DFT results

SnCa₂O₄ (Pbam), carbon at the oxygen position (5-fold site), substituted fraction x = 1/32 by HLE17 -> calculated width of the largest electronic gap close to EF 2.492 eV, calculated energy gap between occupied and unoccupied states 2.492 eV [measured: undoped SnCa2O4 (Pbam): band gap = 5.05 eV]
Ge₅C (P-3m1), silicon at the germanium position (site 4 of 5), substituted fraction x = 1/40 by PBEsol -> calculated energy gap between occupied and unoccupied states 0.000 eV
ZnCdSe₂(11-20) surface (R3m), thickness t = 10.3 Å by SOGGA -> calculated min. direct gap 1.393 eV [measured: bulk ZnCdSe2 (alloy, F-43m): band gap = 2.1 eV (experimental value quoted from Adachi's 2009 compilation)]
Al₆CuNi₃ (P3m1), zinc at the copper position, substituted fraction x = 1/4 by r2SCAN+SOC -> mean density of states in a window of roughly ±0.4 eV centred on EF 0.208 states/eV per atom
MgCu2SiSe4 (Pmn21), Ni substituting for Cu, 1 in 8 by HSE06 -> energy of substitution -0.08 eV
NiPdCoFe(110) surface (P4mm), thickness t = 7.2 Å by HSE06 (remark: doubtful: it includes the strain energy of another functional's geometry) -> specific surface energy 1.48 J m-2
Al₃Au₂IrHf₃ (P-62m) by HSE06 -> mean density of states in a window of roughly ±0.2 eV centred on EF 0.362 states/eV per atom
BaSrIn, (110) film, about 14 Å thick, with Ca for the outermost Ba by HISS -> E_vac − EF 2.82 eV
PdRb₂SSe (Cmc2₁), neutral rubidium vacancy (9-fold site), calculated in a cell of 30 atoms by r²SCAN -> average outward movement of the atoms coordinating the defect site -0.040 angstrom, maximum change in position of a host atom 0.335 angstrom
Cd₄Se₃Te (Pm), chlorine at the selenium position (site 3 of 3), substituted fraction x = 1/12 by LDA (remark: doubtful: it includes the strain energy of another functional's geometry) -> energy of substitution 0.15 eV
SnAg₂BaS₂Se₂(100) surface (C2), thickness t = 4.1 Å by HSE06 -> mean distance to the closest neighbouring atom 2.542 angstrom, geometric slab thickness excluding atomic radii 2.917 angstrom, min. internuclear distance 2.417 angstrom
In₃NiRh₂Mg₃(10-10) surface (P-62m), thickness t = 6.5 Å by GAM (remark: doubtful: it includes the strain energy of another functional's geometry) -> specific surface energy 1.28 J m-2
Ni2CuAl4 (R-3m), (11-20) surface, 4.1 Å film by HSE06 -> calculated bandgap 0.00 eV
ZnHg₂STe₂(100) surface (I-4m2), thickness t = 6.5 Å by r²SCAN -> ionization energy 5.20 eV
CdCaBaPAs(100) surface (Cmc2₁), thickness t = 8.7 Å by HSE12s -> calculated bandgap 1.24 eV
ZrTiO4 (P21), (001) surface, 5.1 Å film by SCAN -> ionization energy 4.88 eV
MgBeSn2As4 (I-4), (100) surface, 11.6 Å film by PBEsol -> specific surface energy 0.76 J m-2
In₅NP₂Sb₂(11-20) surface (R3m), thickness t = 8.4 Å by r²SCAN -> electron affinity (EA) 4.38 eV
Mo₄WS₈Se₂ (Cm) by HSE06+D3(BJ) -> calculated width of the largest electronic gap close to EF 0.876 eV, calculated energy gap between occupied and unoccupied states 0.876 eV
AlAgSiTe₃Se (P1) by PBEsol -> enthalpy of formation -0.26 eV/atom
A15 Nb3Sn (Pm-3n), Zr substituting for Nb, 1 in 24 by r2SCAN+SOC (remark: doubtful: the cells may differ in a second way, such as a distortion that only some of them made, so their differences needn't come from the stated change) -> mean density of states in a window of roughly ±0.4 eV centred on EF 1.103 states/eV per atom
Ge₄SeTe₃(010) surface (P2/c), thickness t = 16.5 Å by r²SCAN -> electron affinity (EA) 4.05 eV
CuIr₂Ta (I4/mmm), palladium at the iridium position, substituted fraction x = 1/16 by r²SCAN -> mean density of states in a window of roughly ±0.4 eV centred on EF 0.487 states/eV per atom
Ca6SeTe5 (C2/m), (010) surface, 6.6 Å film by PBEsol -> ionization energy 4.04 eV